Computed values

According to PBE, ordered Sc0.5In0.5N in Imma, orthorhombic (remark: doubtful) has a directionally averaged hole effective mass (harmonic mean) of 0.591 m_0.

At the r²SCAN level, ordered Mg0.5Zn0.5O in C2/m, monoclinic shows a directionally averaged hole effective mass (harmonic mean) of 1.093 m_0.

At the PBEsol level, Al2GaIn3P6 in P3m1, trigonal (+2.25% shear strain between [11-20] and [0001]) shows a directionally averaged hole effective mass (harmonic mean) of 0.247 m_0, a strain energy of 1.209 meV/atom and a shear stress σ_s of 0.756 GPa.

At the PBEsol level, Al2BiLuO6 in P4/mmm, tetragonal (remark: doubtful) shows a directionally averaged hole effective mass (harmonic mean) of 1.058 m_0.

At the PBE level, ordered Mg0.75Zn0.25O in Pm-3m, cubic (-1.5% uniaxial strain along [111]) (remark: doubtful) shows a directionally averaged hole effective mass (harmonic mean) of 0.965 m_0.

At the PBE+D3(BJ) level, Cs2SiSe3 in C2/m, monoclinic (+5.4% shear strain between [001] and [010]) shows a directionally averaged hole effective mass (harmonic mean) of 1.490 m_0.

According to PBEsol, PbZrBa2O6 in Fm-3m, cubic (remark: doubtful) has a directionally averaged hole effective mass (harmonic mean) of 1.240 m_0.

At the r²SCAN level, GeZr2O6 in C222, orthorhombic (on the lattice of GeTi2O6) (remark: doubtful) shows a directionally averaged hole effective mass (harmonic mean) of 3.374 m_0.

At the r²SCAN level, PbAl2HfO6 in P4/mmm (at 2 GPa) (remark: doubtful) shows a directionally averaged hole effective mass (harmonic mean) of 0.473 m_0.

According to PBE, Ga4AlP5 in I-4 has a directionally averaged hole effective mass (harmonic mean) of 0.231 m_0.

According to rev-vdW-DF2, Mo3WTe8 in Imm2 (remark: doubtful) has a directionally averaged hole effective mass (harmonic mean) of 1.526 m_0.

At the PBEsol level, ordered KTa0.5Nb0.5O3 in P4/mmm, tetragonal (+3.6% shear strain between [001] and [100]) (remark: doubtful) shows a directionally averaged hole effective mass (harmonic mean) of 1.508 m_0.

At the optB88-vdW level, Al6P5As in Cm, monoclinic shows a directionally averaged hole effective mass (harmonic mean) of 0.366 m_0.

At the PBE+U level, SnTi2BaO6 in Fm-3m, cubic shows a directionally averaged hole effective mass (harmonic mean) of 0.877 m_0.

At the PBE level, Sc3Y2GaN6 in R3 shows a directionally averaged hole effective mass (harmonic mean) of 0.561 m_0, a modulus of rigidity (Hill average) of 49.87 GPa, an isotropic Young's modulus in the Voigt–Reuss–Hill (VRH) scheme of 132.8 GPa, a stiffness matrix element C11 of 208.3 GPa and a stiffness matrix element C12 of 152.2 GPa.

According to LDA, Cu2AlGaO4 in P-3m1 (remark: doubtful) has a directionally averaged hole effective mass (harmonic mean) of 3.807 m_0.

According to PBEsol, Pb2SnTiO6 in Fm-3m (-2.25% biaxial strain in the (001) plane) has a directionally averaged hole effective mass (harmonic mean) of 0.464 m_0, a strain energy of 14.37 meV/atom and a half-trace of the in-plane stress tensor (compression negative) of -8.263 GPa.

According to PBEsol, Ruddlesden–Popper Ti3La2Na2O10 (at 8 GPa) (remark: doubtful) has a directionally averaged hole effective mass (harmonic mean) of 1.422 m_0.

According to LDA, ordered Cd0.25Zn0.75S0.75Se0.25 in Cm, monoclinic (-0.8% biaxial strain in the (001) plane) has a directionally averaged hole effective mass (harmonic mean) of 0.315 m_0, a strain energy of 0.809 meV/atom and a half-trace of the in-plane stress tensor (compression negative) of -0.796 GPa.

According to r²SCAN, ordered Hf0.5Ti0.5O2 in Cm, monoclinic (+1% biaxial strain in the (010) plane) (remark: doubtful) has a directionally averaged hole effective mass (harmonic mean) of 5.406 m_0.

According to revPBE, orthorhombic GeS (+2.4% biaxial strain in the (100) plane) has a directionally averaged hole effective mass (harmonic mean) of 0.537 m_0. Measurements on unstrained GeS (orthorhombic layered, Pnma) find a hole mass of 1.59 m_e (along b, 77 K, ARPES).

At the r²SCAN level, GeSc2Se2Te2 in Imm2, orthorhombic shows a directionally averaged hole effective mass (harmonic mean) of 0.536 m_0.

At the optB88-vdW level, HfCl4 in P2/c, monoclinic (remark: doubtful) shows a directionally averaged hole effective mass (harmonic mean) of 1.696 m_0.

According to GFN1-xTB (tight binding), TiO2-II in Pbcn, orthorhombic (-3% uniaxial strain along [010]) has a directionally averaged hole effective mass (harmonic mean) of 0.988 m_0, a strain energy of 4.950 meV/atom and a uniaxial stress (tension positive) of -5.860 GPa. When unstrained TiO2 (anatase, I41/amd) is measured, the hole mass is 0.8 m_e (298 K).

At the non-SCC DFTB+LJ (tight binding) level, BN in P6_3/mmc, hexagonal (+1.2% biaxial strain in the (0001) plane) (remark: doubtful) shows a directionally averaged hole effective mass (harmonic mean) of 1.017 m_0.

According to r²SCAN, cinnabar-type HgSe in P3221 (on the lattice of HgS) has a directionally averaged hole effective mass (harmonic mean) of 0.603 m_0. Experimentally, unstrained HgSe (zinc blende, F-43m) has a hole mass of 0.78 m_e (single value).

According to PBEsol, ordered Mg0.5Cd0.25Zn0.25O in P4/mmm, tetragonal (at 6 GPa) (remark: doubtful: the gap is so narrow that the bands may be inverted) has a directionally averaged hole effective mass (harmonic mean) of 0.634 m_0.

According to PBEsol, ordered Sn0.5Ge0.5O2 in Pnc2, orthorhombic (+3% biaxial strain in the (001) plane) (remark: doubtful) has a directionally averaged hole effective mass (harmonic mean) of 1.752 m_0.

According to mBJ, ordered Mg0.375Zn0.625O in Cm, monoclinic (-1.5% uniaxial strain along [100]) has a directionally averaged hole effective mass (harmonic mean) of 1.287 m_0.

At the r2SCAN+rVV10 level, ordered In1.5Ga0.5O3 in R3, rhombohedral (remark: doubtful) shows a directionally averaged hole effective mass (harmonic mean) of 1.691 m_0.

According to GFN1-xTB (tight binding), Ge3Si11 in Imm2 has a directionally averaged hole effective mass (harmonic mean) of 0.273 m_0.

According to PBEsol, a two-dimensional (2D) nanosheet of ordered Ge0.5Sn0.5SSe (-1.2% uniaxial strain along a shortest lattice vector) (remark: doubtful: the gap is so narrow that the bands may be inverted) has a directionally averaged hole effective mass (harmonic mean) of 0.393 m_0.